Computed values

RbKSi6As6 in Pm, monoclinic was studied in r2SCAN+rVV10, where its bulk modulus K equals 30 GPa. LaY7O12 in C2/c was studied in HSE06, where its HSE06 BTE lattice thermal conductivity κ_L in the best-conducting direction at room temperature equals 7.88 W/(m K). MnFe3GeSi3 in R3, rhombohedral was studied in r²SCAN, where its largest local moment equals 2.45 μB, its saturation magnetization equals 0.00 T, its absolute value of the spin polarization at E_F equals 0.00 % and its lowest energy among non-FM spin configurations, referenced to FM equals -9 meV per magnetic atom. CsTi2SbO6 in P2_1/m, monoclinic was studied in r²SCAN, where its density equals 3.88 g/cm3, its energy relative to competing phases equals 28 meV per atom and its E_coh per atom equals 5.59 eV/atom. Within r²SCAN, V3SbO10 in P1, triclinic is found to have a volume of 11 A^3/atom. Within HSE06, Cu2GeO3 in Amm2, orthorhombic is found to have a magnetization M of 0.0 Bohr magnetons per atom. Sc6Ti2O13 in Amm2, orthorhombic was studied in r²SCAN, where its r2SCAN high-frequency relative permittivity equals 4.25. Ga3Al3O8 in Cm was studied in r²SCAN, where its density equals 4.53 g/cm3 and its E_coh per atom equals 5.60 eV/atom. Within HSE06 with spin-orbit coupling, La4Be5B11O27F in P1, triclinic is found to have a calculated energy band gap of 7.2 eV. Within r²SCAN, PbCeN in P4/nmm is found to have a density of 8.84 g/cm3, an energy relative to competing phases of -35 meV per atom, an E_coh per atom of 5.03 eV/atom and a DOS at E_F of 0.32 per eV per atom. Within r²SCAN, the Sc6O5N (131) surface in C2/m, monoclinic is found to have a WF of 2.5 eV. MgMn2O4 (magnesium manganese(III) oxide) in I4_1/amd, tetragonal was studied in r2SCAN+U, where its shear modulus equals 61 GPa and its Young modulus equals 161 GPa. Within MPB, on r2SCAN+rVV10 with the gap of HSE06, BeMoN2 in P63mc is found to have a smallest distance between the centers of two waveguides for 1550 nm light of 953 nm. Within HSE06, intrinsic part, bands filled at 300 K, IrGaGe in P4mm, tetragonal is found to have a spin-Hall conductivity (SHC) at the HSE06 level of 714 ħ/e S/cm and a σ_SH (HSE06, spin ∥ spin current) of 6 ħ/e S/cm. Within Boltzmann equation in r2SCAN, CuHgZnGaTe4 in I-4, tetragonal (temperature: 300) is found to have a κ_l,avg (300 K, phonon BTE, r2SCAN) of 2.72 W/(m K), a minimum over directions of the lattice thermal conductivity κ_l at room temperature from r2SCAN Boltzmann transport of 2.35 W/(m K), a highest-to-lowest directional ratio of lattice thermal conductivity κ_l at room temperature obtained by solving the BTE with r2SCAN force constants of 1.23, a mean phonon Γ/ω at room temperature (r2SCAN BTE) of 1.84 % and a relative coherence contribution to the lattice thermal conductivity at room temperature (BTE, r2SCAN) of 2.86 %. Within r2SCAN, of the electrons alone, at long wavelengths, PrHf2F11 in Ibam, orthorhombic is found to have a Δn of 0.031 and a refractive index (RI) of 1.509. Within the bands' velocities (r2SCAN, with PBEsol's spin-orbit correction), Ca7LuPd8 in Pm-3m, cubic (spin-orbit: if heavy) is found to have a r2SCAN plasma frequency of 4.19 eV. Ca2C12HF in P-6m2, hexagonal was studied in r²SCAN, where its bulk modulus K equals 146 GPa. Within HSE06, Tl3PbNbO5 in Cm is found to have a calculated energy band gap of 2.4 eV. CoScO3 in R3c, rhombohedral was studied in r2SCAN+rVV10, where its density equals 5.21 g/cm3, its energy relative to competing phases equals 86 meV per atom and its E_coh per atom equals 6.11 eV/atom. Within r²SCAN, LiVF6 in R-3, rhombohedral is found to have an E_f of -3.0 eV/atom. Within r²SCAN, the (10-14) surface of Ga3AsS3 in R3m is found to have a surface energy per unit area of 0.5 J/m². Within r²SCAN, SmEr9Bi2Pt2Sn7Ge3O42 in P-3m1, trigonal (remark: 4f moments left out) is found to have a magnetization M of 0.0 Bohr magnetons per atom. Cs2AgF4 in Cmce was studied in r²SCAN (remark: the magnetic order is undecided), where its largest local moment equals 0.56 μB, its saturation magnetization equals 0.08 T and its lowest energy among non-FM spin configurations, referenced to FM equals 0.0 meV per magnetic atom. Experiment gives it a saturation moment per atom of 0.1286 μB (saturation magnetization).